First-principles data

vanadium tungsten silicide VW4Si10 (space group No. 139), biaxially strained by -1% in the (100) plane
functional: GGA-PBE
electronic DOS in a window of about ±0.4 eV centered on the Fermi energy: 0.209 states/eV per atom
total energy per atom referenced to zero strain: 3.837 meV/atom
mean in-plane stress σ∥ (positive = tensile): -4.554 GPa

WZ indium(III) phosphide
functional: GGA-PBEsol
mean atomic volume: 25 Å³/atom
measured: InP (F-43m): volume = 25.41 Å³/atom (diffraction)

Al2TeSe (space group No. 160)
functional: PBE+D3(BJ)
electron effective mass m*: 0.36 m₀

terbium samarium iron boride TbSmFe2B8 (space group No. 139)
functional: GGA-PBE
mean atomic volume: 10 Å³/atom

SnGe3Se4 (space group Pm), +0.75% biaxial strain in the (001) plane
functional: rev-vdW-DF2
mean atomic volume: 25 Å³/atom

ScInN2 (space group R-3m), -0.75% uniaxial strain along [0001]
functional: GGA-PBEsol
remark: without LO-TO splitting
maximum zone-center phonon frequency (no LO-TO splitting): 584 cm^-1

CoAgAl2 (space group P4/mmm), spins alternating (001) planes
functional: LDA
mean atomic volume: 13 Å³/atom

cadmium mercury beryllium telluride CdHgBeTe3 (space group No. 156), +1.5% strain applied along the [1-100] axis
functional: GGA-PBE
electron effective mass m*: 0.05 m₀

NiSi2 (space group Fm-3m), -1% biaxial strain in the (001) plane
functional: BLYP
mean atomic volume: 14 Å³/atom
measured: unstrained NiSi2 (Fm-3m): volume = 13.17 Å³/atom (diffraction)

hafnium zirconium carbide Hf2ZrC3 (space group No. 139)
functional: GGA-PBEsol
mean atomic volume: 12 Å³/atom

ruthenium cobalt silicide RuCo3Si8 (space group No. 166), biaxially strained by +2.4% in the (0001) plane
functional: r²SCAN
electronic DOS in a window of about ±0.4 eV centered on the Fermi energy: 0.377 states/eV per atom
total energy per atom referenced to zero strain: 13.91 meV/atom
mean in-plane stress σ∥ (positive = tensile): 6.206 GPa

PbTe (space group Pm-3m)
functional: rSCAN
electronic DOS in a window of about ±0.4 eV centered on the Fermi energy: 0.494 states/eV per atom

CdMgGe2O6 (space group No. 31)
functional: GGA-PBEsol
theoretical density: 6.362 g/cc
avg. NN distance rNN: 1.954 angstrom
a-axis length: 7.363 angstrom
cell length b: 5.241 angstrom
unit-cell edge length c: 5.112 angstrom
average nearest-neighbor distance at the 6-coordinate Ge site: 1.921 angstrom

beryllium sulfide BeS2 (space group No. 66)
functional: HSE06@PBE
calculated VBM–CBM gap: 2.1 eV

magnesium scandium aluminum oxide MgScAlO4 (space group No. 160), at p = 4 GPa
functional: GGA-PBEsol
remark: without LO-TO splitting
maximum zone-center phonon frequency (no LO-TO splitting): 740 cm^-1
measured: MgScAlO4 (alloy, R-3m) at ambient pressure: highest zone-centre phonon = 840 cm⁻¹ (polarised Raman scattering)

tin germanide Sn3Ge5 (space group No. 156)
functional: MS2
E_f: 0.0 eV/atom